DFT results

HSE06@PBE run on Na3AsS3 (R3c) finished: computed bandgap = 3.02 eV
r2SCAN run on Co4GeSi3 (No. 146), at a pressure of 2.5 GPa finished: computed bandgap = 0.00 eV
PBE0 run on 3C-aluminum nitride, under biaxial strain of +2% in the (111) plane, other dimensions fixed finished: computed bandgap = 5.15 eV [experiment: unstrained AlN (zincblende, F-43m): band gap = 5.34 eV]
HSE06 run on α-PbO2-type titanium dioxide, -1% uniaxial strain parallel to [010] finished: computed bandgap = 4.10 eV [experiment: TiO2 (Pbcn): band gap = 3.18 eV (powder, nanostructure, valence-loss EELS and UV-VIS diffuse reflectance)]
PBEsol run on O6TiZr2 (No. 71) finished: computed bandgap = 1.76 eV
HSE06 run on N2OZr2 (No. 139) finished: computed bandgap = 2.67 eV
HSE03 run on CO2 (P3221) finished: computed bandgap = 8.12 eV
HSE03 run on antiperovskite Ca3OPb (No. 221), at a pressure of 1 GPa finished: computed bandgap = 0.21 eV